FeInHf2O6 (space group P-1, No. 2) was studied in r2SCAN+U, where its maximum atomic magnetic moment μ_max equals 3.46 μ_B, its spontaneous magnetization equals 0.00 T and its energy change from FM to the most stable non-FM ordering equals -1 meV per magnetic atom.
Within r2SCAN+rVV10, CoGaSe3 (space group P1, No. 1) (remark: the magnetic order is undecided) is found to have a maximum atomic magnetic moment μ_max of 2.38 μ_B, a spontaneous magnetization of 0.06 T and a magnitude of the spin polarization at the Fermi level of 59 %.
Within r2SCAN+rVV10, Cu3VS3 (space group Cmm2, No. 35) (remark: the magnetic order is undecided) is found to have a maximum atomic magnetic moment μ_max of 1.72 μ_B, a spontaneous magnetization of 0.03 T and a magnitude of the spin polarization at the Fermi level of 36 %.
Within r2SCAN+U, Mg4CdZnNiO7 (space group R3m, No. 160) is found to have a maximum atomic magnetic moment μ_max of 1.69 μ_B, a spontaneous magnetization of 0.00 T and an energy change from FM to the most stable non-FM ordering of -2 meV per magnetic atom.
Within GGA-PBEsol, Cr3Th4N8 (space group I4/mmm) is found to have a maximum atomic magnetic moment μ_max of 1.13 μ_B, a spontaneous magnetization of 0.00 T, a magnitude of the spin polarization at the Fermi level of 0.00 % and an energy change from FM to the most stable non-FM ordering of -57 meV per magnetic atom.
Within HSE06+D3, Mn2Te2Se (space group P63/mmc, No. 194) (remark: the magnetic order is undecided) is found to have a maximum atomic magnetic moment μ_max of 4.27 μ_B, a spontaneous magnetization of 0.83 T and an energy change from FM to the most stable non-FM ordering of 31 meV per magnetic atom.
C15 TiFe2 (space group Fd-3m) was studied in r2SCAN meta-GGA, where its maximum atomic magnetic moment μ_max equals 2.49 μ_B, its spontaneous magnetization equals 0.99 T and its magnitude of the spin polarization at the Fermi level equals 6 %. In experiments on TiFe2 (P63/mmc), the ordered moment is 1.4 μB (for Fe, the largest, on the 6h site, at 4 K).
Within r2SCAN+U+rVV10, CrSi2O5 (space group C2/m, No. 12) is found to have a maximum atomic magnetic moment μ_max of 2.90 μ_B, a spontaneous magnetization of 0.00 T and an energy change from FM to the most stable non-FM ordering of -164 meV per magnetic atom.